Calculated properties

- Janus SSeSn: PBE+D3(BJ) (remark: doubtful) mean atomic volume 24 A^3/atom
- hydrogen chloride (I4mm, no. 107), at 3 GPa: r²SCAN+D3(BJ) calculated smallest valence-to-conduction band gap at the same k-point 6.036 eV
- Si₂TiV (Pmmm, no. 47): SCAN mean atomic volume 14 A^3/atom
- FeO₆RuSr₂ (P4/mmm, no. 123): r²SCAN+rVV10 (remark: doubtful) net magnetic moment μ 0.7 μB/atom
- Si₄TaTi₂W (Pmm2, no. 25), +2% biaxial strain in the (100) plane: LAK DOS within ~0.2 eV of EF 0.453 states/eV per atom
- Mo₂RuW (Fm3̄m, no. 225): PBE DOS within ~0.2 eV of EF 1.337 states/eV per atom, average Fermi velocity 3.575 10⁵ m/s, modulus of rigidity (Hill average) 86.10 GPa, VRH-averaged elastic modulus E 233.8 GPa, stiffness matrix element C11 362.2 GPa, stiffness matrix element C12 229.5 GPa
- ordered MgS₀.₅Se₀.₅ (P4̄m2, no. 115): CHGNet 0.3.0 (machine-learned potential) modulus of rigidity (Hill average) 6.53 GPa, VRH-averaged elastic modulus E 18.79 GPa, stiffness matrix element C11 61.55 GPa, stiffness matrix element C12 42.88 GPa, stiffness matrix element C13 49.70 GPa, stiffness matrix element C33 55.05 GPa
- W2Mo2S7Se (Pm), -2% uniaxial strain along [010]: PBE+D3(BJ) mean atomic volume 17 A^3/atom
- TaRuCN (P3m1): PET-OMat-S (machine-learned potential) formation energy -0.1 eV per atom
- Ta2NbCN2 (Cm): SCAN (remark: doubtful: it includes the strain energy of another functional's geometry) formation energy -1.0 eV per atom
- MoNiW (P3m1, no. 156), on the lattice of MoCoNi: PBEsol mean nearest-neighbor separation 2.463 Å, average distance from the W site to its 12 nearest neighbors 2.606 Å
- antifluorite lithium telluride, +2.25% uniaxial strain along [001]: PET-MAD-S 1.6 (machine-learned potential) mean atomic volume 23 A^3/atom; vs observed: unstrained Li2Te (Fm-3m): volume 22.93 Å³/atom (diffraction)